First-principles data

Q: What does DFT-LDA give for SnTl2Hf4 in Cmmm (remark: doubtful: it includes the strain energy of another functional's geometry)?
A: The energy of mixing from Hf4Tl3 and Hf4Sn3 in the P6/mmm structure is -15.09 meV/atom.

Q: What does r2SCAN+rVV10 give for cadmium incorporated on the iron sublattice in FeCrO3 in R-3 (1 in 8) (remark: doubtful: it includes the strain energy of another functional's geometry)?
A: The substitution energy is 1.92 eV.

Task: estimate the AM05 result for a rutile germania(110) slab (15.7 Å film).
Answer: ionization energy 7.64 eV

Task: estimate the DFT (PBEsol) result for the (110) surface of L10 FePt in P4/mmm (5.7 Å film).
Answer: work function 5.11 eV

Q: What does r2SCAN meta-GGA give for a Sn4PbSe5(100) slab in I4/mmm (8.5 Å film)?
A: The electron affinity is 3.63 eV.

Q: What does DFT (PBE) give for a two-dimensional crystal of SnGeSb4Te6Se2?
A: The ionization energy is 4.80 eV.

Task: estimate the DFT (PBEsol) result for the (001) surface plane of low cristobalite (silica) (5.3 Å film).
Answer: mean distance to the nearest neighbour 1.571 Å, distance between the film's outermost nuclei 3.689 Å and shortest distance between two atoms 1.524 Å

Q: What does DFT (PBEsol) give for SnGeO4 in P21/c?
A: The calculated band gap is 1.03 eV.

Measurements on Co (Fm-3m) find a volume of 11.17 Å³/atom (diffraction).
Q: What does DFT (PBE) give for dhcp cobalt?
A: The volume is 10.9 Å³/atom.

Task: estimate the DFT (PBEsol) result for Ga4AlP4As in Imm2 (remark: without LO-TO splitting).
Answer: top optical phonon 433 cm-1

Q: What does SevenNet-l3i5 (machine-learned potential) give for Co2MnWP2 in Pmn21?
A: The bulk modulus is 227 GPa.

Q: What does DFT (PBEsol) give for a SnPbS2(10-10) slab in R-3m (7.1 Å film)?
A: The electron affinity is 4.25 eV.

Q: What does vdW-DF-C09 give for a WTaSi4(100) slab in Cmmm (9.1 Å film)?
A: The work function is 4.21 eV.

Q: What does HSE06@PBE give for neutral antimony on the aluminum site (site 1 of 3) in Al3In2SbAs4 in P1 (30-atom cell) (remark: doubtful)?
A: The calculated gap between filled and empty levels is 0.650 eV.

As measured, LuS (Fm-3m) has a volume of 19.12 Å³/atom (diffraction).
Task: estimate the r2SCAN meta-GGA result for NaCl-type lutetium monosulfide.
Answer: volume 19.3 Å³/atom

Q: What does r2SCAN meta-GGA give for a NbTaP2(010) slab in Imm2 (10.0 Å film)?
A: The surface energy is 2.84 J/m2.

Task: estimate the DFT (PBEsol) result for the neutral aluminum vacancy (4-fold site) in AlGaO3 in Cm (30-atom cell).
Answer: mean outward shift of the defect site's first shell of neighbours 0.126 Å and largest shift of a host atom 0.176 Å

Q: What does r2SCAN meta-GGA give for a Ga3In2PAs4(11-20) slab in R3m (4.1 Å film)?
A: The calculated smallest direct gap is 2.128 eV.

In the lab, Ni0.5Mn0.5Al (alloy, Pm-3m) shows a saturation moment per atom of 0.385 μB (4 K, vibrating sample magnetometry).
Q: What does DFT (PBE) give for Al2NiMn in P4/mmm?
A: The net moment is 0.54 μB/atom.

Task: estimate the DFT (PBEsol) result for the (0001) surface of Zr3N2 in R-3c (5.2 Å film).
Answer: surface energy 2.61 J/m2

Q: What does SCAN give for tellurium incorporated on the antimony sublattice in In3As2Sb in I-4m2 (1 in 5)?
A: The calculated gap between filled and empty levels is 0.000 eV.

Q: What does GFN1-xTB (tight binding) give for P substituting for Se in a sheet of NbSe2 (under +0.5% of biaxial strain in its plane, 7.14% P)?
A: The density of states within about 0.4 eV of the Fermi level is 0.950 states/eV per atom.

Task: estimate the rSCAN result for germanium incorporated on the aluminum sublattice (next to 4 P) in Al3P2As in P3m1 (1 in 12) (remark: doubtful: the moment doesn't fit the electron count, so bands are partly filled on this k-mesh).
Answer: net spin moment of the cell 0.601 μB and largest spin moment on one atom 0.069 μB

Q: What does DFT (PBE) give for Ta3NbO10 in Amm2?
A: The calculated band gap is 2.67 eV.